[r2SCAN+rVV10] CuAl₃O₂N₂ (P3̄m1, trigonal): volume = 9.0 Å³ per atom
[Boltzmann equation in r2SCAN] B1 cadmium oxide: share of the lattice thermal conductivity that is tunnelling between modes at 300 K by the Boltzmann equation in r2SCAN = 1.86 %, mean width of the phonons, as a share of their frequency, at 300 K by the Boltzmann equation in r2SCAN = 5.58 %
[DFT (r2SCAN)] SnSi2N2 (Cmc21), (510) surface: surface energy = 1.54 J/m²
[DFT (r2SCAN)] VFeRuAl (F-43m): shear modulus = 144 GPa, Young's modulus = 362 GPa
[DFT (r2SCAN)] Ta4WGa3C (P6322): volume = 14.8 Å³ per atom
[r2SCAN+U] HfV₃O₉ (Cmc2₁, orthorhombic) (remark: the magnetic order is undecided): largest atomic moment = 0.72 μB, magnetisation = 0.00 T, lead of parallel spins over the best other order = 0.0 meV per magnetic atom
[DFT (PBEsol)] NiAs-type scandium monotelluride, (101̄0) slab: surface energy = 0.71 J/m²
[PBE0] CsRb₂Hf₃Ge₃TaO₁₆ (Cm, monoclinic): net magnetic moment = 0.00 μB per atom
[hybrid DFT (HSE06)] NaScSe2 (R-3m): volume = 23.0 Å³ per atom
[hybrid DFT (HSE06)] Ge₂Se (Cmmm, orthorhombic), temperature: 300 (remark: k-mesh untested): lattice thermal conductivity in its best direction at 300 K by the Boltzmann equation in HSE06 = 14.92 W/(m K), mean lattice thermal conductivity with one isotope of each element at 300 K by the Boltzmann equation in HSE06 = 8.62 W/(m K), lattice thermal conductivity along a at 300 K by the Boltzmann equation in HSE06 = 3.72 W/(m K), lattice thermal conductivity along b at 300 K by the Boltzmann equation in HSE06 = 14.92 W/(m K), lattice thermal conductivity along c at 300 K by the Boltzmann equation in HSE06 = 5.66 W/(m K)
[DFT (PBEsol)] TiMo₂C₂ (P3̄m1, trigonal), (0001) slab: work function = 4.76 eV
[DFT (r2SCAN)] aluminum diboride (I4₁/amd, tetragonal): density = 3.24 g/cm³, energy above competing phases = 168 meV/atom, cohesive energy = 5.22 eV/atom, states at Fermi level = 0.14 per eV per atom [experimental value: AlB2 (hexagonal, P6/mmm): density = 3.19 g/cm³ (X-ray)]
[DFT (r2SCAN)] SrAgCuSiTe₄ (P3₁, trigonal): shear modulus = 15 GPa, Young's modulus = 40 GPa
[r2SCAN+rVV10] CdIn₃SnP₅ (C222₁, orthorhombic), (111) slab (remark: may be polar): surface energy = 0.93 J/m²
[r2SCAN+rVV10] SiSF₈ (P1, triclinic): net magnetic moment = 0.00 μB per atom
[r2SCAN+rVV10] TlDySe2 (R-3m): density = 7.65 g/cm³, energy above competing phases = -58 meV/atom [experimental value: density = 7.44 g/cm³ (α-NaFeO2 type, X-ray)]
[DFT (r2SCAN)] Cs₂In₂O₃ (P2₁3, cubic): electronic permittivity by r2SCAN = 4.39
[hybrid DFT (HSE06)] LaTa₃O₆ (P6₃/mcm, hexagonal): calculated band gap = 2.17 eV
[r2SCAN+U] Mn2GeO4 (Pbam): net magnetic moment = 0.00 μB per atom
[DFT (PBEsol)] SrPtAg4 (P-6m2): formation energy = -0.26 eV per atom
[DD-r2SCANH with spin-orbit coupling] Ag₂CdSiTeS₃ (Cm, monoclinic): calculated band gap = 1.81 eV
[DFT (r2SCAN)] CuAu-ordered copper indium sulfide (P4̄m2, tetragonal): formation energy = -0.64 eV per atom [experimental value: CuInS2 (I-42d): formation enthalpy = -222 kJ/mol (give or take 0.034, from 902 to 1,110 K, by Knudsen-cell mass spectrometry)]
[DFT (r2SCAN)] Sr2AgHg2(AsO4)3 (I41/acd), (110) surface (remark: perhaps lowered by a distortion): surface energy = 1.12 J/m²
[DFT (r2SCAN)] CaCu6O8 (Fm-3m): chroma C* = 15, lightness L* = 53, redness a* = 10, yellowness b* = -11, least plasma energy over polarisations = 1.16 eV, ratio of the second-greatest to the greatest of the three principal plasma energies = 0.74
[DFT (r2SCAN)] TiMn₃B₄ (Pm, monoclinic) (remark: the magnetic order is undecided): net magnetic moment = 0.00 μB per atom
[r2SCAN+rVV10] aluminum antimonide (P6₃mc, hexagonal): density = 4.23 g/cm³, energy above competing phases = -235 meV/atom, cohesive energy = 3.50 eV/atom [experimental value: AlSb (F-43m): cohesive energy = 160 kcal/mol, or 3.47 eV per atom; AlSb (cubic, F-43m): density = 4.26 g/cm³ (298 K)]
[HSE06, with a core hole and no reference] FeSb2O(CO2)F11 (P1), element: O: mean O 1s binding energy with a core hole in HSE06 = 528.50 eV
[r2SCAN+rVV10] Hg₂BiI (I4̄2d, tetragonal): net magnetic moment = 0.00 μB per atom
[hybrid DFT (HSE06)] ZnMn₂WN₄ (I4̄, tetragonal): largest atomic moment = 3.98 μB, magnetisation = 0.00 T, lead of parallel spins over the best other order = -174 meV per magnetic atom
[r2SCAN+U] Gd3CuO6 (P-1): bulk modulus = 137 GPa
[DFT (r2SCAN)] Ca₂GaAlO₅ (Ima2, orthorhombic): bulk modulus = 148 GPa
[r2SCAN+DMFT at 600 K with no U on the anions, paramagnetic] Li₈Ti₃TaN₈ (P3̄m1, trigonal), double counting: following, bands: r2scan, kelvin: 600, wavelength: 5000: energy of the lowest plasmon by DMFT, for the best-conducting or the mean polarisation = 1.07 eV